{"compound": "Hf2B2N", "space_group": "R-3m", "method": "r²SCAN", "bulk modulus [GPa]": 264}
{"compound": "tetragonal Cs₂CrH₅", "space_group": "P4/mmm, no. 123", "method": "r²SCAN", "bulk modulus [GPa]": 19}
{"compound": "triclinic Cs(OF₂)(PF₆)", "space_group": "P1̄, no. 2", "method": "r²SCAN+rVV10", "bulk modulus [GPa]": 15}
{"compound": "GaSCl", "space_group": "P3m1", "method": "r²SCAN+rVV10", "bulk modulus [GPa]": 30}
{"compound": "tetragonal Be₅Se₄S", "space_group": "I4̄, no. 82", "method": "r²SCAN+rVV10", "bulk modulus [GPa]": 85}
{"compound": "monoclinic HfZrSe₂S₄", "space_group": "Pm, no. 6", "method": "r²SCAN+rVV10", "bulk modulus [GPa]": 43}
{"compound": "orthorhombic ScMo₂C₂H", "space_group": "Imm2, no. 44", "method": "r²SCAN", "bulk modulus [GPa]": 170}
{"compound": "tetragonal zinc titanium nitride", "space_group": "I4̄2d, no. 122", "method": "r²SCAN", "bulk modulus [GPa]": 172}
{"compound": "rhombohedral BiZnO₃", "space_group": "R3, no. 146", "method": "r²SCAN", "bulk modulus [GPa]": 131}
{"compound": "tetragonal GaHf₄Ge₃Te₄", "space_group": "P4̄2m, no. 111", "method": "r²SCAN", "bulk modulus [GPa]": 41}
{"compound": "hexagonal GaV₄N₃", "space_group": "P6̄m2, no. 187", "method": "LDA", "bulk modulus [GPa]": 289}
{"compound": "hexagonal Ti₃Ru₃AsP₂", "space_group": "P6̄2m, no. 189", "method": "r²SCAN+rVV10", "bulk modulus [GPa]": 230}
{"compound": "cubic LiCo₄FeO₈", "space_group": "F4̄3m, no. 216", "method": "r²SCAN+U", "bulk modulus [GPa]": 196}
{"compound": "Pt2SnO6", "space_group": "Pm", "method": "r²SCAN", "bulk modulus [GPa]": 89}
{"compound": "trigonal YGeI", "space_group": "P3̄m1, no. 164", "method": "r²SCAN", "bulk modulus [GPa]": 21}
{"compound": "monoclinic MgTe₈", "space_group": "C2, no. 5", "method": "r²SCAN+rVV10", "bulk modulus [GPa]": 27}
{"compound": "tetragonal Cu₆Be₆Zn", "space_group": "I4/mmm, no. 139", "method": "r²SCAN", "bulk modulus [GPa]": 149}
{"compound": "CsCl-type ScCu", "method": "r²SCAN+rVV10", "bulk modulus [GPa]": 99}
{"compound": "CdBi2O", "space_group": "P2/m", "method": "r²SCAN", "bulk modulus [GPa]": 51}
{"compound": "K2NaTeSe2Cl", "space_group": "Amm2", "method": "r²SCAN+rVV10", "bulk modulus [GPa]": 20}
{"compound": "rhombohedral Al₂WCN₂", "space_group": "R3m, no. 160", "method": "r²SCAN", "bulk modulus [GPa]": 259}
{"compound": "cubic Sr₃NdO₄", "space_group": "Pm3̄m, no. 221", "method": "r²SCAN+rVV10", "bulk modulus [GPa]": 112}
{"compound": "CrB2", "space_group": "R-3m", "method": "r²SCAN", "bulk modulus [GPa]": 278, "measured": "CrB2 (P6/mmm): bulk modulus 228 GPa"}
{"compound": "OsSb2", "space_group": "Pnnm", "method": "r²SCAN", "bulk modulus [GPa]": 139}
{"compound": "Fe3Sb", "space_group": "Pmmn", "method": "r²SCAN", "bulk modulus [GPa]": 45}
{"compound": "rhombohedral NaAgIn₂Se₂S₂", "space_group": "R3̄m, no. 166", "method": "r²SCAN", "bulk modulus [GPa]": 57}
{"compound": "ZnMn2WN4", "space_group": "Pmn21", "method": "r²SCAN", "bulk modulus [GPa]": 139}
{"compound": "tetragonal Sc₂Hf₅N₈", "space_group": "I4/mmm, no. 139", "method": "PBEsol", "bulk modulus [GPa]": 233}
{"compound": "trigonal AlSi₄As", "space_group": "P3m1, no. 156", "method": "r²SCAN+rVV10", "bulk modulus [GPa]": 89}
{"compound": "monoclinic Cu₆Cr₃RhMo₄O₂₄", "space_group": "C2/c, no. 15", "method": "r²SCAN", "bulk modulus [GPa]": 224}
{"compound": "hexagonal SrGaSn", "space_group": "P6̄m2, no. 187", "method": "LDA", "bulk modulus [GPa]": 47}
{"compound": "monoclinic LiGaTi₂O₆", "space_group": "C2/m, no. 12", "method": "PBEsol", "bulk modulus [GPa]": 123}